formula	space group	theory	estimated ΔE_Stokes(Eu²⁺) [eV]	estimated spectral width of the luminescence band of divalent europium at room temperature [meV]
SrBr2	P-3m1	an estimate of Eu²⁺'s light (r²SCAN+U ΔSCF and a learned potential's force constants)	0.13	137
ordered Rb0.5K0.5SiH3	R-3m, rhombohedral	r²SCAN+U ΔSCF estimate (by force constants at a structure that a learned potential relaxed and DFT didn't)	0.46	285
Rb6Ba3P4S16	P-4, tetragonal	an estimate of Eu²⁺'s light (r²SCAN+U ΔSCF and a learned potential's force constants)	0.40	252